Calculated properties

With LDA, we obtain for a manganese disulfide(001) slab (Pa-3) (5.5 Å film) (remark: doubtful) a density of states within about 0.2 eV of the Fermi level of 0.192 states/eV per atom and a spin polarisation near the Fermi level of -96.05 %. Calculations on an ultrathin sheet of ZrVS₄ with PW91 yield a density of states within about 0.4 eV of the Fermi level of 0.465 states/eV per atom, a spin polarisation near the Fermi level of 87.85 % and a largest spin moment on one atom of 1.186 μB. Calculations on lanthanum yttrium oxide (P2₁/m) with PBEsol yield a shortest distance between two atoms of 2.215 Å. Calculations on a ZrTiNbN₃(010) slab (Imm2) (4.4 Å film) with r²SCAN yield a surface energy of 1.4 J/m2. With PET-MAD-S 1.6 (machine-learned potential), we obtain for Rb₂PdAgF₆ (I4/mmm) an energy of formation of -2.2 eV/atom. Calculations on an IrCuGe₂(010) slab (Pnnm) (9.8 Å film) with PET-MAD-S 1.6 (machine-learned potential) yield a surface energy of 1.3 J/m2. With PBE, we obtain for Te substituting for Sb (next to 4 In) in InGaSb2 (R3m) (25% Te) a lattice constant a of 4.574 Å, a lattice constant c of 46.19 Å, a mean distance from the doped site to its 4 nearest neighbours of 2.975 Å and a change in volume per atom of 4.804 %. With r²SCAN, we obtain for an ultrathin sheet of Hf₃S₅Se (R3) (1 layer) an electron affinity of 5.0 eV. With PW91, we obtain for InGaN₂ (Pmc2₁) a theoretical band gap of 0.6 eV. In experiments on In0.5Ga0.5N (alloy, wurtzite, P63mc), the band gap is 1.75 eV (film, 295 K, optical absorption). Calculations on a Li₂SnN₂(10-11) slab (P-3m1) (7.5 Å film) with PBE+D3(BJ) yield a theoretical smallest direct gap of 0.880 eV. Calculations on In₄Ga₂Se₃S₃ (Cm) with PBE+D3(BJ) yield a volume of 24 Å³/atom. With PBEsol, we obtain for LaPtGa (P-62m) a volume of 21 Å³/atom.